First-principles data

formula & space group & system & experiment & method & remark & volume per atom [Å^3/atom] \\
\hline
tetragonal strontium carbide & No. 139 & - & volume 19.09 Å³/atom (diffraction) & HSEsol & - & 18 \\
brucite magnesium hydroxide & - & geometry optimized at the r²SCAN+rVV10 level & volume 8.20 Å³/atom (diffraction) & AFQMC & in a supercell of 15 atoms, carried to the infinite crystal by the RPA & 8 \\
rhombohedral GaF3 (gallium fluoride) & No. 167 & - & volume 11.77 Å³/atom (293 K, diffraction) & AM05 & - & 12 \\
livingstonite HgSb4S8 & - & - & volume 24.23 Å³/atom (diffraction) & DFT-LDA & - & 22 \\
half-Heusler zirconium nickel tin & No. 216 & - & volume 18.91 Å³/atom (diffraction) & vdW-DF2 & - & 21 \\
NaSi3BO8 & P-1 & - & volume 11.33 Å³/atom (diffraction) & optB86b-vdW & - & 11 \\
AuBe5-type ZrNi5 & F-43m & - & - & optB88-vdW & - & 12 \\
rutile cobalt fluoride & - & - & volume 11.68 Å³/atom (293 K, diffraction) & DFT (PBEsol) & - & 11 \\
FeSi-type PtAl & - & - & - & B3LYP & - & 15 \\
tetragonal AuI (gold(I) iodide) & No. 138 & - & volume 32.48 Å³/atom (diffraction) & vdW-DF-cx & - & 31 \\
rock salt rubidium bromide & - & - & volume 40.65 Å³/atom (diffraction) & optB88-vdW & - & 40 \\
rock salt strontium sulfide & - & - & volume 27.27 Å³/atom (diffraction) & HSEsol & - & 27 \\
α-zirconium monosilicide & - & - & volume 17.41 Å³/atom (diffraction) & HSEsol & - & 17 \\
BeBr2 & Ibam & - & volume 26.77 Å³/atom (diffraction) & r²SCAN0 & - & 29 \\
cubic Laves phase GdIr2 & - & - & volume 17.93 Å³/atom (diffraction) & B3LYP & - & 19 \\
tetragonal potassium superoxide & No. 139 & - & volume 18.16 Å³/atom (diffraction) & BEEF-vdW & - & 19 \\